First-principles data

alpha-Ti [P63/mmc]
functional: DFT-LDA
volume: 16.2 Å³/atom
experiment: volume 17.66 Å³/atom (diffraction)

ordered LiCl0.75Br0.25 [Cmmm], [100] axis strained uniaxially by -2%
functional: DFT (PBE)
volume: 17.8 Å³/atom

alpha-N4Si3 [P31c], -2.4% (10-10) biaxial strain
functional: DFT (PBE)
volume: 10.3 Å³/atom
experiment: unstrained N4Si3 (P31c): volume 10.49 Å³/atom (diffraction)

Au5K [P6/mmm]
functional: DFT (r2SCAN)
volume: 21.4 Å³/atom
experiment: volume 20.75 Å³/atom (diffraction)

SrTaNb2O6 [Amm2]
functional: DFT-LDA
volume: 12.2 Å³/atom

4H-CSi, [0001] axis strained uniaxially by -1.6%
functional: DFT (PBE)
volume: 10.4 Å³/atom
experiment: unstrained CSi (R3m): volume 10.33 Å³/atom (diffraction)

Al4CoNiRu2 [R-3m]
functional: DFT (PBEsol)
volume: 12.4 Å³/atom

AsMn2O6Sb [R3m], -1.5% (0001) biaxial strain
functional: PET-OMat-S (machine-learned potential)
volume: 13.4 Å³/atom

Ba2O6TiZr [Pmm2]
functional: PET-OMat-S (machine-learned potential)
volume: 14.4 Å³/atom

N8Sn3Zr3 [P-6]
functional: PET-OMAD-S (machine-learned potential)
volume: 16.8 Å³/atom

O4SiTi [C2], [001] axis strained uniaxially by +3%
functional: rigid-ion Morse (force field)
volume: 18.9 Å³/atom

4H-Ge [P63/mmc], -4.5% (0001) biaxial strain
functional: DFT (PBEsol)
volume: 21.5 Å³/atom
experiment: unstrained Ge (Fd-3m): volume 22.63 Å³/atom (diffraction)

Hf3W3C5 [Cm], +1% biaxial strain in the (001) plane
functional: DFT (PBEsol)
volume: 12.1 Å³/atom

InGaSeTe [Fmmm]
functional: DFT (r2SCAN)
volume: 28.8 Å³/atom

ordered In0.5Al0.5N [Cm], +0.8% (001) biaxial strain
functional: DFT (PBEsol)
volume: 12.9 Å³/atom

Mo3W4 [Fmm2]
functional: EAM (force field)
volume: 15.8 Å³/atom

Co3GeRuSi3 [R3]
functional: MACE-MPA-0 (machine-learned potential)
volume: 11.8 Å³/atom

AlB3N4 [Imm2], at 1.5 GPa
functional: GFN1-xTB (tight binding)
volume: 10.3 Å³/atom

Al6CuNi4Pt [Pm]
functional: DFT (PBE)
volume: 12.8 Å³/atom

ordered AgCl0.5Br0.5 [Imma], +1.2% (001) biaxial strain
functional: PET-MAD-S 1.6 (machine-learned potential)
volume: 23.0 Å³/atom

Ga2Al2SbAs3 [Amm2], -0.75% uniaxial strain along [010]
functional: DFT (PBEsol)
volume: 24.1 Å³/atom

O6RuSr2Ti [P4/mmm]
functional: MACE-MPA-0 (machine-learned potential)
volume: 12.5 Å³/atom

AlGaO3 [R32], +1% (0001) biaxial strain
functional: MACE-MPA-0 (machine-learned potential)
volume: 9.5 Å³/atom

AgS2Sb [Pmmm]
functional: DFT (PBEsol)
volume: 23.7 Å³/atom
experiment: AgS2Sb (C2/c): volume 23.17 Å³/atom (diffraction)

Al2As3P3Sb4 [P3m1]
functional: DFT (PBE)
volume: 31.4 Å³/atom

chalcopyrite CuGaS2
functional: PBE+D3(BJ)
volume: 18.6 Å³/atom
experiment: volume 18.75 Å³/atom (diffraction)

ordered CdS0.75Te0.25 [Amm2]
functional: Stillinger-Weber (force field)
volume: 26.9 Å³/atom

rock-salt PbSe [Fm-3m]
functional: optB88-vdW
volume: 30.3 Å³/atom
experiment: volume 28.67 Å³/atom (298 K, diffraction)

PbTe2Zn [P-6m2]
functional: rev-vdW-DF2
volume: 38.3 Å³/atom

LaO6RbSn2 [P4/mmm], -0.75% (100) biaxial strain
functional: MACE-MPA-0 (machine-learned potential)
volume: 13.8 Å³/atom

B33 NiZr, 10 GPa
functional: PET-OMat-S (machine-learned potential)
volume: 15.7 Å³/atom
experiment: NiZr (Cmcm) at ambient pressure: volume 16.65 Å³/atom (diffraction)

Cd2SSe [R-3m], +1.6% biaxial strain in the (0001) plane
functional: DFT (PBE)
volume: 22.6 Å³/atom